DFT results

According to PBEsol+SOC, C2 Eu1 (I4/mmm) has a magnetization M of 2.22 μB/atom. Measurements on C2 Eu1 (C2/c) find a saturation moment per atom of 2.233 μB (ceramic, 2.5 K, vibrating sample magnetometry up to 14 T).
According to r2SCAN, Au1 Bi1 S2 (R-3m) ((0001)-plane biaxial strain: -0.75%) has a calculated band gap of 1.02 eV.
At the AM05 level, MgAl2O4 spinel (Fd-3m) (+0.8% axial strain in the [110] direction) shows a calculated min. direct gap of 5.292 eV.
At the PBEsol level, Mn3 Pt2 (P4/mmm) (+1% axial strain in the [100] direction) (remark: not the ground state; doubtful) shows a lowest optical phonon frequency at Γ (imaginary shown as negative) of 50.96 1/cm.
According to PBEsol+DMFT, Pd5 Ti3 (P4/mmm) ((001) plane strained biaxially by +3%, remaining dimensions unchanged) has a maximum dynamically screened moment of a d shell in the paramagnetic state of 0.199 μB, a largest unscreened (instantaneous) d-shell local moment of 1.616 μB and a mass enhancement m*/m of 1.200.
At the PBEsol level, Hg1 Mg1 O2 (R-3m) (under uniaxial strain of +2.4% in the [0001] direction, other dimensions fixed) shows a strain energy per atom of 9.436 meV/atom and a uniaxial stress (tension positive) of 9.389 GPa.
According to PBEsol, Mg1 Na2 P4 Rb2 Zn3 (Fmm2) has a bulk modulus B of 28 GPa.
According to MACE-MPA-0 (machine-learned potential), Heusler ZrPd2Al (Fm-3m) (+2% biaxial strain in the (001) plane) has a strain energy per atom of 1.917 meV/atom and an average in-plane stress (tensile positive) of 1.082 GPa.